DFT results

We ran PET-MAD-S 1.6 (machine-learned potential) on InAlAsSb [Pmm2] (+0.5% biaxial strain in the (001) plane) and found that its volume is 29 Å³ per atom. We ran PET-OMAD-S (machine-learned potential) on PtAg3Sn4 [P2/m] and found that its volume is 22 Å³ per atom. We ran GGA-PBE on orthorhombic ZrVW [Imma] and found that its volume is 18 Å³ per atom. We ran GGA-PBE on HAlO2 [Pmn21] and found that its volume is 7 Å³ per atom. Experiment gives HAlO2 (Pmn21) a volume of 7.05 Å³/atom (diffraction). When thortveitite-type Mg₂As₂O₇ [C2/m] is calculated with CHGNet 0.3.0 (machine-learned potential), the volume is 12 Å³ per atom. Experiment gives it a volume of 11.77 Å³/atom (diffraction). We ran RPBE on trigonal ordered Ge₀.₇₅Si₀.₂₅ [P3̄m1] (+0.8% uniaxial strain along [0001]) and found that its volume is 24 Å³ per atom. When tetragonal Th₂Zn [I4/mcm] is calculated with GGA-PBEsol, the volume is 26 Å³ per atom. Experimentally, Th2Zn (I4/mcm) has a volume of 27.33 Å³/atom (diffraction). When tetragonal TiAuCu₂ [P4/mmm] is calculated with GGA-PBEsol, the volume is 14 Å³ per atom. When monoclinic Hf₂TiVN₄ [P2/m] is calculated with GGA-PBE, the volume is 11 Å³ per atom. We ran GGA-PBE on MgCuO2 [Ama2] and found that its volume is 13 Å³ per atom. When monoclinic ordered GeS₀.₂₅Se₀.₇₅ [Pm] is calculated with LDA, the volume is 21 Å³ per atom. When Cr2SeTe [Amm2] (-1.5% biaxial strain in the (100) plane) is calculated with MACE-MPA-0 (machine-learned potential), the volume is 21 Å³ per atom. When rhombohedral SrGeF₂I₂ [R3̄m] is calculated with LDA, the volume is 25 Å³ per atom. When Ti [P6/mmm] (at 3 GPa) is calculated with vdW-DF, the volume is 17 Å³ per atom. Experimentally, Ti (P63/mmc) at ambient pressure has a volume of 17.66 Å³/atom (diffraction). When trigonal CoAg₂Al [P3m1] is calculated with EAM (force field), the volume is 16 Å³ per atom. When cubic TaC is calculated with GGA-PBE, the volume is 11 Å³ per atom. Experiment gives it a volume of 11.04 Å³/atom (diffraction). We ran PET-OMat-S+D3(BJ) (machine-learned potential) on cubic Lu₂HgS₄ [Fd3̄m] and found that its volume is 24 Å³ per atom. We ran MACE-MPA-0 (machine-learned potential) on LiCuBi2S6 [R3] (+2.4% biaxial strain in the (0001) plane) and found that its volume is 22 Å³ per atom. When orthorhombic Pb₂ZrHfO₆ [Pmm2] is calculated with GGA-PBE, the volume is 15 Å³ per atom. We ran GGA-PBEsol on monoclinic LiScTe₄ [P2₁/c] and found that its volume is 28 Å³ per atom. We ran PET-OMat-S (machine-learned potential) on ReMoO6 [P4/mmm] (+0.8% biaxial strain in the (001) plane) and found that its volume is 14 Å³ per atom. We ran PET-OMat-S (machine-learned potential) on Mn2Ni4InGa [R-3m] and found that its volume is 13 Å³ per atom. We ran PET-OMat-S (machine-learned potential) on ZrWN2 [R-3m] and found that its volume is 11 Å³ per atom. When hexagonal CuScO₂ [P6₃mc] (at 2.5 GPa) is calculated with GGA-PBEsol, the volume is 12 Å³ per atom. Experiment gives CuScO2 (P63/mmc) at ambient pressure a volume of 12.79 Å³/atom (250 K, diffraction). When cubic ordered GaAs₀.₇₅P₀.₂₅ [P4̄3m] is calculated with r²SCAN, the volume is 22 Å³ per atom. When ZnCdCu2F8 [Cccm] is calculated with SevenNet-0 (machine-learned potential), the volume is 12 Å³ per atom. We ran r²SCAN on monoclinic SrZrAl₈ [C2/m] and found that its volume is 20 Å³ per atom. We ran LDA on In4ISe2S [Cm] (at 4 GPa) and found that its volume is 24 Å³ per atom. When rosiaite-type PbSb₂O₆ (at 6 GPa) is calculated with SevenNet-l3i5 (machine-learned potential), the volume is 14 Å³ per atom. Experimentally, PbSb2O6 (P-31m) at ambient pressure has a volume of 14.54 Å³/atom (diffraction). When orthorhombic TaNbO₅ [Pmn2₁] is calculated with GGA-PBE, the volume is 14 Å³ per atom. We ran PET-OMAD-S (machine-learned potential) on monoclinic TiHfCN [Cm] and found that its volume is 11 Å³ per atom. We ran GGA-PBE on GaAlNBi [Pmm2] and found that its volume is 20 Å³ per atom.